First-principles data

Crystal; Space group; Case; Functional; Remark; Result; expt.
Co4 Ga1 Ge1 Mn2; R-3m, no. 166; -; GGA-PBEsol; -; "electronic density of states near the Fermi level (within about 0.2 eV) 0.409 states/eV per atom; spin polarisation near the Fermi level 88.67 %; maximum local spin moment 2.723 μ_B"; -
Te8 Ti1 W1; P422, no. 89; (001)-plane biaxial strain: +2.4%; r²SCANh; -; calculated band-gap energy 0.00 eV; -
Al2NP; P-4m2; -; HSE06 hybrid DFT; -; calculated direct gap Eg,dir 2.550 eV; -
GeSiO4; P63mc; -; HSE03; -; calculated direct gap Eg,dir 5.744 eV; -
hexagonal Sb2Ge2Te5; -; -; rev-vdW-DF2; -; V/N 30.1 Å^3/atom; -
O2 Pb1 Sn1; R3m, no. 160; (0001)-plane biaxial strain: +1.5%; DFT-LDA; -; "total energy per atom referenced to zero strain 2.944 meV atom⁻¹; average in-plane stress (tensile positive) 1.726 GPa"; -
NiSi2; Fm-3m; +3.6% uniaxial strain along [001], other dimensions held; PET-OMat-S (machine-learned potential); -; minimum optical phonon frequency ω_min at the Γ point (imaginary modes negative) 251.2 cm^-1; -
Cd1 Cu1 O6 Sn2; R3, no. 146; -; MACE-MPA-0 (machine-learned potential); -; "second-order elastic constant C11 218.3 GPa; second-order elastic constant C12 139.9 GPa; second-order elastic constant C13 80.27 GPa; second-order elastic constant C33 153.4 GPa; second-order elastic constant C44 -12.90 GPa"; -
TiTa2Al9; Fmmm; +1.5% biaxial strain in the (001) plane; EAM (force field); without LO-TO splitting; maximum zone-center phonon frequency (no LO-TO splitting) 307 cm^-1; -
Eu1 Ga4; I4/mmm, no. 139; (001)-plane biaxial strain: +4.5%; GGA-PBE; -; V/N 21.9 Å^3/atom; unstrained Eu1 Ga4 (I4/mmm): volume = 20.94 Å³/atom (diffraction)
Hf1 O8 Si2 Zr1; Cm, no. 8; -; GGA-PBEsol; -; V/N 11.6 Å^3/atom; -
Au3Ag; Pm-3m; on the lattice of Au3Zn; WC; doubtful; "electronic density of states near the Fermi level (within about 0.2 eV) 0.258 states/eV per atom; average electron speed at the Fermi level 10.10 10⁵ m/s"; -